Calculated properties

Ge$_3$N$_8$Si$_3$ [C2], -1% biaxial strain in the (010) plane; PET-OMat-S (machine-learned potential); volume 11 Å³/atom
AlIn$_3$P$_2$Sb$_2$ [Cmm2], at 3 GPa; DFT-LDA; volume 27 Å³/atom
MoSeTe [R3m], +1.2% biaxial strain in the (0001) plane; optB86b-vdW; volume 23 Å³/atom
MoSi$_4$TaTi$_2$ [Pmm2], -0.75% biaxial strain in the (001) plane; PET-OMAD-S (machine-learned potential); volume 15 Å³/atom
Sn2S3Se [P3m1], -1.5% biaxial strain in the (11-20) plane; PBE+D3(BJ); volume 23 Å³/atom
Bi$_2$Ca$_2$Zn [Ibam]; DFT (PBE); volume 31 Å³/atom
InBAsSb [Pmm2], at 1.5 GPa; DFT (r2SCAN); volume 22 Å³/atom
BiO$_3$Ru [P4mm], at 5 GPa; rev-vdW-DF2; volume 12 Å³/atom
MoW$_3$ [R$\bar{3}$m], +2% biaxial strain in the (0001) plane; EAM (force field); volume 16 Å³/atom
platinum [Fm$\bar{3}$m]; DFT (PBEsol); volume 15 Å³/atom; vs expt.: volume = 15.09 Å³/atom (diffraction)
Ba$_2$STe [R$\bar{3}$m], -0.75% biaxial strain in the (0001) plane; DFT (PBEsol); volume 36 Å³/atom
Hf$_3$O$_8$Zr [P$\bar{4}$2m]; PET-OMAD-S (machine-learned potential); volume 11 Å³/atom
AgAu [R$\bar{3}$m], started as CuPt type; EAM (force field); volume 17 Å³/atom
AlMo$_2$W [Ama2], +2.4% uniaxial strain along [001]; MACE-MPA-0 (machine-learned potential); volume 16 Å³/atom
Nb3Mo3C4 [P4mm], at 5 GPa; DFT (r2SCAN); volume 12 Å³/atom
Os [P63/mmc], +1% biaxial strain in the (11-20) plane; DFT (PBEsol); volume 14 Å³/atom; vs expt.: unstrained Os (P63/mmc): volume = 13.98 Å³/atom (diffraction)